Calculated properties

Calculations on tetragonal InAlSb₂ (space group P-4m2) with r2SCAN+D3(BJ) yield an atomic volume of 31.5 Å^3/atom. Calculations on tetragonal TiGe₂ (space group I4/mmm) with PET-OMat-S (machine-learned potential) yield an atomic volume of 16.4 Å^3/atom. When TiGe2 (Fddd) is measured, the volume is 15.97 Å³/atom (diffraction). With PBE, we obtain for monoclinic SnGe₃ (space group C2/m) an atomic volume of 26.8 Å^3/atom. Calculations on tetragonal Ga₂NAs (space group P-4m2) with PET-OMat-S (machine-learned potential) yield an atomic volume of 17.1 Å^3/atom. Calculations on monoclinic WMo₃SeTe₇ (space group Pm) ((001) in-plane biaxial strain of +1.6%) with r2SCAN+D3(BJ) yield an atomic volume of 25.4 Å^3/atom. With MACE-MPA-0 (machine-learned potential), we obtain for L12 PtAu3 (space group Pm-3m) (+0.5% uniaxial strain along [111]) an atomic volume of 17.4 Å^3/atom. With PET-OMAD-S (machine-learned potential), we obtain for BaSrIrO4 (space group I4mm) an atomic volume of 14.3 Å^3/atom. Calculations on rhombohedral Zn₂AsF (space group R3m) (at 2 gigapascals) with PBE yield an atomic volume of 16.7 Å^3/atom.